formula, space group, case, functional, remark, highest Γ-point phonon frequency [cm^-1], lab value
InCdAsTe, R3m, -, DFT (PBEsol), without LO-TO splitting, 202, -
SrTlSCl, R3m, -, DFT (PBEsol), without LO-TO splitting, 223, -
Ga5AlP6, P3m1, -, r2SCAN meta-GGA, without LO-TO splitting, 461, -
LaFClI, R3m, "ε_biax = +1.5% in the (0001) plane, all other strains zero", r2SCAN+D3(BJ), without LO-TO splitting, 279, -
TlSbF4, C2, ε_biax = -2% in the (001) plane, MACE-MPA-0 (machine-learned potential), without LO-TO splitting, 480, -
9R-RuBaO3, R-3m, "[0001] axis strained by +1.6%, remaining dimensions unchanged", DFT (PBEsol), without LO-TO splitting, 641, "unstrained RuBaO3 (9-layer polytype, R-3m): highest zone-centre phonon 625 cm⁻¹ (single crystal, 300 K, Raman scattering)"
ZnIn2GeN4, I-42m, -, r2SCAN meta-GGA, without LO-TO splitting, 698, -
HfBaTe3, R-3c, -, MACE-MPA-0 (machine-learned potential), without LO-TO splitting, 161, -
Pt4CoFeTa2, Cmmm, at the lattice parameters of Ta2FeCoNi4, EAM (force field), without LO-TO splitting, 307, -
W4Se5STe2, P1, -, r2SCAN+D3(BJ), without LO-TO splitting, 374, -
MoTa3Ge2C2, P3m1, -, DFT (PBEsol), without LO-TO splitting, 666, -
Ag2Sc3Cd, P4/mmm, -, PET-MAD-S 1.6 (machine-learned potential), without LO-TO splitting, 205, -
CoRh2Mo3, P-6m2, at a pressure of 4 GPa, PET-OMat-S (machine-learned potential), without LO-TO splitting, 252, -
GaCu2Ge3, P-4m2, -, HSE06 hybrid DFT, without LO-TO splitting, 207, -
GeS2, Fdd2, +3% [001]/[010] shear strain, r2SCAN meta-GGA, without LO-TO splitting, 434, -
AuAlS2, I4/mcm, on the lattice of InAlS2, HSE06 hybrid DFT, without LO-TO splitting, 483, -
W2IrCo, I4/mmm, -, MACE-MPA-0 (machine-learned potential), without LO-TO splitting, 184, -
Ag4PdCu, C2/m, -, DFT (PBEsol), without LO-TO splitting, 206, -
Zn2Hg2CdSe5, R3m, -, DFT (PBEsol), without LO-TO splitting, 221, -
TiZnBi, I4/mmm, -, PET-OMat-S (machine-learned potential), without LO-TO splitting, 235, -
Mg3Cd5Se4Te4, R3m, -, MACE-MPA-0 (machine-learned potential), without LO-TO splitting, 274, -
Cd2SSe, I41/amd, at a pressure of 2 GPa, DFT (PBEsol), without LO-TO splitting, 252, -
PtLaGe3, I4mm, +3% axial strain in the [001] direction, r2SCAN meta-GGA, without LO-TO splitting, 225, -
ScAlN2, P-4m2, at 8 GPa, DFT (PBEsol), without LO-TO splitting, 687, -